Simulation summary

According to HSE06, CuV2O6 (P-1) (+2% uniaxial strain along [001], other dimensions held) has a net magnetization of 0.11 μ_B/atom.

According to r2SCAN, CoPd3Au2Sn8 (Pm, #6) has a mean density of states in a window of roughly ±0.4 eV centred on EF of 0.384 states/eV per atom.

At the PET-MAD-S 1.6 (machine-learned potential) level, RbIF6 (R-3m, #166) shows an atomic volume of 18.4 Å^3/atom.

According to r2SCAN, CoAgCuAl5 (P3m1, #156) has an atomic volume of 14.8 Å^3/atom.

Measurements on Cd2LaNi (Cmcm) find a = 4.272, b = 9.948, c = 8.165 Å (X-ray powder and single-crystal diffraction, on the paper's own axes). At the r2SCAN level, Cd2LaNi (Cmcm, #63) (uniaxial strain ∥ [010]: +0.75%) shows an a-axis length of 4.293 Å, a unit-cell edge length b of 9.879 Å, a lattice parameter c of 8.184 Å, a crystal density of 8.084 g cm⁻³, an average distance from each atom to its closest neighbor of 2.725 Å and a smallest first-neighbour distance of cadmium of 2.770 Å.

According to r2SCAN, PtS (P42/mmc) (+1.5% biaxial strain in the (001) plane, other dimensions held) has an average distance from each atom to its closest neighbor of 2.342 Å, a smallest first-neighbour distance of sulfur of 2.342 Å and a longest S–neighbour distance in the first coordination sphere of 2.342 Å.

At the PBEsol level, NiGe4 (P3_121, #152) (+2% (0001) biaxial strain) shows an atomic volume of 16.8 Å^3/atom.

According to MACE-MPA-0 (machine-learned potential), Cd3ZnS2Se2 (P3m1, #156) has an atomic volume of 26.6 Å^3/atom.

At the r2SCAN level, Cs2AlF6 (P-3m1, #164) (external pressure of 15 GPa) shows a mean density of states in a window of roughly ±0.2 eV centred on EF of 1.079 states/eV per atom, a shear modulus (VRH average) of 24.95 GPa, a polycrystalline Young's modulus (Hill) of 69.17 GPa, an elastic modulus C11 of 128.3 GPa, an elastic modulus C12 of 79.38 GPa and an elastic modulus C13 of 93.83 GPa.

At the CHGNet 0.3.0 (machine-learned potential) level, Cr2Fe5Pd3 (P2/m, #10) (+3.38% shear deformation between [001] and [010]) shows an E_strain of 0.907 meV atom⁻¹ and a τ of 0.666 GPa.

At the GW (G0W0@r2SCAN) level, ScGe2SbTe5 (P3m1) (+1% biaxial strain in the (0001) plane) shows a computed minimum direct energy gap of 0.618 eV.

According to r2SCAN, AgFe2SbTe4 (Aem2, #39) (under biaxial strain of +2.4% in the (001) plane, other dimensions fixed) (remark: doubtful: it relaxed to a cell whose proportions differ from the given one's by over 8%) has a computed minimum direct energy gap of 0.091 eV.

According to r2SCAN, Fe6CoNi (P-6m2, #187) has a mean density of states in a window of roughly ±0.2 eV centred on EF of 1.050 states/eV per atom and a largest atomic spin magnetic moment of 2.778 μB.

At the PBEsol level, Sr5La (P4/mmm, #123) shows a crystal density of 3.320 g cm⁻³, an average distance from each atom to its closest neighbor of 3.981 Å, an a-axis length of 4.055 Å, a lattice parameter c of 17.55 Å and a mean distance between the lanthanum site and the 8 closest atoms of 3.907 Å.

At the rev-vdW-DF2 level, NbMoWSSe5 (Cm, #8) (under biaxial strain of +3.6% in the (001) plane, other dimensions fixed) shows a mean density of states in a window of roughly ±0.2 eV centred on EF of 0.352 states/eV per atom, an E_strain of 32.12 meV atom⁻¹ and a mean in-plane stress (negative in compression) of 6.739 GPa.

According to PET-MAD-S 1.6+D3(BJ) (machine-learned potential), C22H14N2 (P2_1/c, #14) (external pressure of 1.5 GPa) has a min. optical phonon freq. at Γ (imag. as negative) of 44.32 1/cm.